Calculated properties

At the HSE06+D3 level, AuSeBr (No. 11) shows a cell volume per atom of 24.2 A^3/atom. As measured, AuSeBr (Pnma) has a volume of 25.44 Å³/atom (diffraction).
At the PBE0 level, Li₃Ni₂RuO₆ (No. 5) shows a cell volume per atom of 8.8 A^3/atom.
According to r2SCAN+rVV10, FeCrBr6 (Fdd2) has a magnetic moment of 0.25 μ_B/atom.
At the r²SCAN level, La₂Bi₂Ti₃O₁₂ (No. 42) shows a bulk modulus B of 99 GPa.
At the GGA-PBE level, La₂Cu₂Ag (No. 127) shows a cell volume per atom of 23.7 A^3/atom.
According to r2SCAN+U, Rb₃MnF₆ (No. 88) has a density ρ of 4.00 g/cm³ and a ΔE vs. competing phases of -15 meV atom⁻¹.
At the r2SCAN+U level, Mn₂Fe₆O₁₁ (No. 1) shows a magnetic moment of 0.00 μ_B/atom.
According to r²SCAN, YNiAlB (Cmcm) has a density ρ of 5.30 g/cm³, a ΔE vs. competing phases of 114 meV atom⁻¹, a cohesive energy of 5.17 eV/atom and a DOS(EF) of 0.46 per eV per atom.